First-principles data

According to MS0, an I_Se center in PtHfS2Se2 in P-3m1 (1 in every 8 substituted) has a theoretical largest spacing between adjacent energy levels near the Fermi level of 1.007 eV and a theoretical energy gap between occupied and unoccupied states of 0.000 eV. At the PBEsol level, an In_Zn center in LiNbO3-type zinc metastannate in R3c (1 in every 8 substituted) shows a theoretical largest spacing between adjacent energy levels near the Fermi level of 0.949 eV and a theoretical energy gap between occupied and unoccupied states of 0.000 eV. When undoped ZnSnO3 (R3c) is measured, the band gap is 3.4 eV. According to HSE06, SnMg2SiN4 in I-42m has a theoretical largest spacing between adjacent energy levels near the Fermi level of 2.718 eV and a theoretical energy gap between occupied and unoccupied states of 2.718 eV. According to EV93, GaIn2BP4 in Pm has a theoretical largest spacing between adjacent energy levels near the Fermi level of 0.509 eV and a theoretical energy gap between occupied and unoccupied states of 0.509 eV. At the HSE06 level, a neutral H_i center in CaInGaF6 (calcium indium gallium fluoride) in P312 (cell size N_atoms = 27) shows a theoretical largest spacing between adjacent energy levels near the Fermi level of 2.257 eV, a theoretical energy gap between occupied and unoccupied states of 1.769 eV, a total magnetization of the cell of 1 μ_B and a maximum spin magnetic moment on a single atom of 0.101 μ_B. According to HSE06, N substituting for S (site 3 of 3) in Ca6S5 in C2/m (1 in 15) has a theoretical largest spacing between adjacent energy levels near the Fermi level of 1.147 eV, a theoretical energy gap between occupied and unoccupied states of 0.000 eV, a total magnetization of the cell of 1 μ_B and a maximum spin magnetic moment on a single atom of 0.013 μ_B. According to PBEsol, Hg substituting for In in YTl2InBr6 in R3 (1 in 4) has a theoretical largest spacing between adjacent energy levels near the Fermi level of 2.121 eV and a theoretical energy gap between occupied and unoccupied states of 0.000 eV. At the HSE06 level, an In_Ti center (site 2 of 2) in AgCrTiS4 (silver chromium titanium sulfide) in P2 (1 in every 4 substituted) (remark: doubtful: the moment doesn't fit the electron count, so bands are partly filled on this k-mesh) shows a theoretical largest spacing between adjacent energy levels near the Fermi level of 1.179 eV, a theoretical energy gap between occupied and unoccupied states of 0.000 eV, a total magnetization of the cell of 11.75 μ_B and a maximum spin magnetic moment on a single atom of 3.025 μ_B. According to sX-LDA, a neutral Mg_Zn center (site 2 of 3) in MgHgZn3Te5 (magnesium mercury zinc telluride) in Cm (cell size N_atoms = 30) has a theoretical largest spacing between adjacent energy levels near the Fermi level of 1.194 eV and a theoretical energy gap between occupied and unoccupied states of 1.194 eV. According to r2SCAN, a neutral V_O center (next to 3 Cr and 2 Mg) in CaTi2O4-type magnesium chromite (cell size N_atoms = 42) (remark: not the ground state) has a theoretical largest spacing between adjacent energy levels near the Fermi level of 0.905 eV and a theoretical energy gap between occupied and unoccupied states of 0.905 eV. In experiments on MgCr2O4 (Fd-3m), the optical gap is 1.95 eV (nanostructure, diffuse reflectance). At the DD-r2SCANH level, a neutral S_Ge center in RhAgGeS4 in Imma (cell size N_atoms = 28) shows a theoretical largest spacing between adjacent energy levels near the Fermi level of 1.033 eV and a theoretical energy gap between occupied and unoccupied states of 1.033 eV. According to HSE06, a S_Se center (site 2 of 2) in magnesium selenide in Pmmn (S doping level: 4.17%) has a theoretical largest spacing between adjacent energy levels near the Fermi level of 3.563 eV and a theoretical energy gap between occupied and unoccupied states of 3.563 eV. Experimentally, undoped MgSe (zinc blende, F-43m) has a band gap of 4.05 eV (300 K). According to HSE06, a Ga_Ge center (site 5 of 5) in Sn3Ge5SeTe7 in P1 (1 in every 10 substituted) has a theoretical largest spacing between adjacent energy levels near the Fermi level of 0.395 eV and a theoretical energy gap between occupied and unoccupied states of 0.000 eV. According to HSE06, As substituting for Sb (site 3 of 4) in In5Al2Sb7 in Imm2 (1 in 14) has a theoretical largest spacing between adjacent energy levels near the Fermi level of 0.698 eV and a theoretical energy gap between occupied and unoccupied states of 0.698 eV. At the AM05 level, CaPbSn2O6 (calcium lead tin oxide) in Amm2 shows a theoretical largest spacing between adjacent energy levels near the Fermi level of 1.700 eV and a theoretical energy gap between occupied and unoccupied states of 1.700 eV. At the HSE06 level, a neutral V_Al center (site 1 of 2) in Al4GeSiO10 in Amm2 (cell size N_atoms = 48) (remark: doubtful) shows a theoretical largest spacing between adjacent energy levels near the Fermi level of 3.591 eV, a theoretical energy gap between occupied and unoccupied states of 1.208 eV, a total magnetization of the cell of 1 μ_B and a maximum spin magnetic moment on a single atom of 0.686 μ_B. At the HSE06+D3(BJ) level, an I_Se center (site 5 of 5) in Sn3Zr2S5Se5 in P3m1 (1 in every 15 substituted) (remark: doubtful: the moment doesn't fit the electron count, so bands are partly filled on this k-mesh) shows a theoretical largest spacing between adjacent energy levels near the Fermi level of 1.057 eV, a theoretical energy gap between occupied and unoccupied states of 0.000 eV, a total magnetization of the cell of 0.502 μ_B and a maximum spin magnetic moment on a single atom of 0.105 μ_B. According to r2SCAN+D3(BJ)-ATM, a Sb_S center in CsAuS (cesium gold sulfide) in Cmcm (1 in every 8 substituted) has a theoretical largest spacing between adjacent energy levels near the Fermi level of 1.345 eV and a theoretical energy gap between occupied and unoccupied states of 0.632 eV. According to HSE12, H2FePO5 in C2/c (remark: not the ground state) has a theoretical largest spacing between adjacent energy levels near the Fermi level of 3.964 eV, a theoretical energy gap between occupied and unoccupied states of 3.964 eV and a maximum spin magnetic moment on a single atom of 4.226 μ_B. At the DD-r2SCANH level, a Cr_Ag center in AgNCO in Cmcm (Cr doping level: 12.5%) (remark: doubtful) shows a theoretical largest spacing between adjacent energy levels near the Fermi level of 1.205 eV. As measured, undoped AgNCO (Cmcm) has an optical gap of 4.0 eV (optical). At the r2SCAN0 level, an As_N center (site 3 of 4) in Ga3N2P in Cm (1 in every 12 substituted) shows a theoretical largest spacing between adjacent energy levels near the Fermi level of 2.028 eV and a theoretical energy gap between occupied and unoccupied states of 2.028 eV. At the SOGGA11-X level, a neutral Ca interstitial in CaY2Se4 in P2/m (28-atom cell) (remark: doubtful: the k-mesh, or the interpolation on it, may be too coarse) shows a theoretical largest spacing between adjacent energy levels near the Fermi level of 2.366 eV. According to HISS, S substituting for O in SrB2MnO6 in R-3 (1 in 24) has a theoretical largest spacing between adjacent energy levels near the Fermi level of 3.114 eV, a theoretical energy gap between occupied and unoccupied states of 3.114 eV, a total magnetization of the cell of 12 μ_B and a maximum spin magnetic moment on a single atom of 2.890 μ_B. According to r2SCAN+rVV10, a Fe_Ag center in CdAg2GeS4 in Pmn21 (1 in every 8 substituted) has a theoretical largest spacing between adjacent energy levels near the Fermi level of 0.627 eV and a theoretical energy gap between occupied and unoccupied states of 0.000 eV. Measurements on undoped CdAg2GeS4 (Pna21) find a band gap of 2.32 eV (UV/vis/NIR diffuse reflectance).